RhSi (P21/c): theory against experiment

Volume. Experiment gives 13.04 Å³/atom (diffraction). Calculations give 13.3 Å³/atom with PET-OMATPES (a learned potential that was trained on r2SCAN), at its own relaxed structure and not DFT's, 12.95 Å³/atom with DFT-HSE06, 13.59 Å³/atom with revPBE, 12.84 Å³/atom with HSE12s, 12.76 Å³/atom with r2SCAN0, 13.19 Å³/atom with DFT-r2SCAN, 13.01 Å³/atom with r2SCAN+D4, 12.76 Å³/atom with DFT (LDA), 12.97 Å³/atom with DFT-PBEsol, 13.51 Å³/atom with r2SCAN-L, 12.86 Å³/atom with revTPSS, 13.3 Å³/atom with optB86b-vdW, 13.3 Å³/atom with vdW-DF3-opt2 and 13.44 Å³/atom with DFT-PBE.